Computed values

Measurements on unstrained CrTe (hexagonal pyrrhotite structure, P63/mmc) find a saturation moment per atom of 1.2 μB (0 K).
Task: estimate the GGA-PBEsol result for NiAs-type CrTe (P63/mmc) (+2.4% biaxial strain in the (11-20) plane).
Answer: magnetic moment 1.8 μB/atom

Task: estimate the GGA-PBEsol result for a 2D slab of AlGaMnS4 (+3% in-plane uniaxial strain perpendicular to the shortest lattice vector).
Answer: magnetic moment 0.6 μB/atom

Task: estimate the LDA result for L10 PdNi (P4/mmm).
Answer: magnetic moment 0.5 μB/atom

Q: What does GGA-PBE give for S3SeSnV (P3m1)?
A: The magnetic moment is 0.2 μB/atom.

Task: estimate the GGA-PBE result for CrMnTe2 (P-3m1) (on the lattice of CrFeTe2).
Answer: magnetic moment 1.4 μB/atom

In experiments on unstrained CrTe1.6 (alloy, C2/m), the saturation moment per atom is 0.9231 μB (saturation magnetization).
Q: What does LDA give for Cr5Te8 (C2/m) (+1% (001) biaxial strain)?
A: The magnetic moment is 0.6 μB/atom.

Q: What does PBE+U give for Mn3FeNi3O8 (C2/m)?
A: The magnetic moment is 0.1 μB/atom.

Measurements on SrRuO3 (orthorhombic perovskite, Pnma) find a saturation moment per atom of 0.32 μB (single crystal, magnetization).
Task: estimate the r²SCAN result for cubic SRO.
Answer: magnetic moment 0.4 μB/atom

Task: estimate the GGA-PBE result for AgAuNi2 (C2/m) (opposite spins on successive (010) layers).
Answer: magnetic moment 0.0 μB/atom

Task: estimate the LDA+U result for FeMnO6Sb2 (R3) (remark: not the ground state).
Answer: magnetic moment 0.7 μB/atom

Task: estimate the GGA-PBE result for rhombohedral iron trifluoride.
Answer: magnetic moment 0.0 μB/atom

Task: estimate the GGA-PBEsol result for CoFeMnPt (P4mm) (-1.2% (100) biaxial strain) (remark: doubtful).
Answer: magnetic moment 0.0 μB/atom

Task: estimate the vdW-DF-cx result for Pb2FeCoO6 (Fm-3m) (at 12 GPa).
Answer: magnetic moment 0.4 μB/atom

Q: What does rSCAN give for a sheet of MnFePBr?
A: The magnetic moment is 1.1 μB/atom.

As measured, FePd3 (Pm-3m) has a saturation moment per atom of 1 μB (Cu3Au type, approximate value).
Q: What does GGA-PBEsol give for L12 FePd3?
A: The magnetic moment is 1.1 μB/atom.

Task: estimate the GGA-PBE result for Co4Mn5Ni (P4/mmm).
Answer: magnetic moment 2.1 μB/atom

Measurements on PtFe3 (Pm-3m) find a saturation moment per atom of 2.2 μB (Cu3Au (L1_2) type, ordered, extrapolated to 0 K, magnetization).
Q: What does GGA-PBE give for L12 PtFe3 (Pm-3m)?
A: The magnetic moment is 2.1 μB/atom.

Q: What does PBE+U give for CrF5Pb (P21/c)?
A: The magnetic moment is 0.0 μB/atom.

Q: What does PBEsol+U give for NdS (Fm-3m)?
A: The magnetic moment is 1.6 μB/atom.

Q: What does GGA-PBEsol give for MnO5Si2 (C2/c) (magnetic ordering: ferromagnetic)?
A: The magnetic moment is 0.6 μB/atom.

Task: estimate the GGA-PBE result for FeIrNi2 (P-3m1).
Answer: magnetic moment 1.1 μB/atom

Task: estimate the PW91 result for B4Fe3Mn (Pm).
Answer: magnetic moment 0.7 μB/atom

Task: estimate the GGA-PBEsol result for CaFeO6Sc2 (R-3).
Answer: magnetic moment 0.2 μB/atom

Task: estimate the r²SCAN+rVV10 result for S2Se2TaV (P3m1) (at the lattice parameters of TaReS2Se2).
Answer: magnetic moment 0.1 μB/atom